| compound | symmetry | system | experiment | theory | remark | result |
|---|---|---|---|---|---|---|
| hexagonal WO₃ | P6/mmm | - | WO3 (P21/c): smallest direct gap = 3.5 eV (direct optical gap, photoelectrochemical) | HSE06 hybrid DFT | - | calculated smallest direct gap 2.473 eV |
| wurtzite Si₀.₅Ge₀.₅ | P6₃mc | +0.8% biaxial strain in the (10-10) plane | - | PET-OMat-S (machine-learned potential) | - | energy difference ΔE with respect to the unstrained lattice 1.352 meV atom⁻¹; average in-plane stress (σ_xx + σ_yy)/2 (tensile > 0) 1.266 GPa |
| Nb3Co2NiSi3 | P3m1 | - | - | DFT-LDA | - | average volume per atom 14 Å³/atom |
| monoclinic Ta₇Ti | P2/m | - | - | SevenNet-0 (machine-learned potential) | - | compression modulus 182 GPa |
| InGaAs2 | R-3m | - | - | RPBE | - | DOS within ~0.2 eV of E_F 0.551 states/eV per atom |
| cubic ordered Ta₃Ge₀.₅Si₀.₅ | Pm3̄ | -1% biaxial strain in the (001) plane | - | MACE-MPA-0 (machine-learned potential) | - | energy difference ΔE with respect to the unstrained lattice 4.713 meV atom⁻¹; average in-plane stress (σ_xx + σ_yy)/2 (tensile > 0) -4.758 GPa |
| W3Mo2 | Fmmm | -1.2% biaxial strain in the (100) plane | - | DFT (PBEsol) | - | average volume per atom 15 Å³/atom |
| cubic Sn₃ScSi₄ | Pm3̄m | +0.75% biaxial strain in the (001) plane | - | GFN1-xTB (tight binding) | - | energy difference ΔE with respect to the unstrained lattice 2.007 meV atom⁻¹; average in-plane stress (σ_xx + σ_yy)/2 (tensile > 0) 2.214 GPa |
| rhombohedral ScAgSe₂ | R3̄m | - | - | DFT (PBE) | - | E_f -1.0 eV/atom |
| 2H-WSe₂ | - | - | volume = 20.15 Å³/atom (diffraction) | GFN1-xTB (tight binding) | - | average volume per atom 19 Å³/atom |
| tetragonal ordered Cd₀.₅Mg₀.₅O | P4/nmm | - | - | r2SCAN meta-GGA | - | calculated band gap 0.0 eV |
| B1 ZnSe | - | - | ZnSe (F-43m): volume = 22.76 Å³/atom (diffraction) | SevenNet-l3i5 (machine-learned potential) | - | average volume per atom 19 Å³/atom |
| monoclinic B₄N₃P | Cm | +2.4% shear strain between [010] and [100] | - | MACE-MPA-0 (machine-learned potential) | - | energy difference ΔE with respect to the unstrained lattice 1.728 meV atom⁻¹; shear stress τ 3.082 GPa |
| hexagonal GaTi₂B | P6₃/mmc | - | - | DFT (PBE) | - | E_f -0.4 eV/atom |
| cubic FeBiTe₃ | Pm3̄m | - | - | r2SCAN+rVV10 | - | average volume per atom 27 Å³/atom |
| monoclinic TiO | C2/m | -1% biaxial strain in the (001) plane | unstrained TiO (C2/m): volume = 10.80 Å³/atom (diffraction) | GFN1-xTB (tight binding) | doubtful: it relaxed to a cell whose proportions differ from the given one's by over 8% | average volume per atom 11 Å³/atom |
| FePtNi | P3m1 | +3% biaxial strain in the (0001) plane, other dimensions held | - | DFT (PBEsol) | - | net magnetization 1.3 μB per atom |
| Cu2GaAlO4 | C2/m | - | - | SevenNet-0+D3(BJ) (machine-learned potential) | without LO-TO splitting | maximum zone-center phonon frequency (no LO-TO splitting) 700 cm-1 |
| NaLiTaNbO6 | C2 | +2% biaxial strain in the (100) plane, other dimensions held | - | HSE06@PBE | - | calculated smallest direct gap 5.869 eV |
| rhombohedral Ni₆FeMo₄V₂ | R3̄m | - | - | DFT (PBE) | - | average volume per atom 13 Å³/atom |
| orthorhombic ordered TaAs₀.₅P₀.₅ | Imm2 | -0.8% biaxial strain in the (100) plane | - | DFT (PBEsol) | - | calculated band gap 0.0 eV |
| hexagonal ordered Ga₀.₇₅Al₀.₂₅ | P6̄m2 | - | - | PET-OMat-S (machine-learned potential) | - | average volume per atom 19 Å³/atom |
| trigonal PbCdSeTe | P3m1 | - | - | HSE03 | - | calculated band gap 1.0 eV |
| α-quartz SiO₂ | P3₁21 | -1% biaxial strain in the (0001) plane | unstrained SiO2 (P3121): volume = 12.58 Å³/atom (diffraction) | non-SCC DFTB (tight binding) | - | average volume per atom 12 Å³/atom |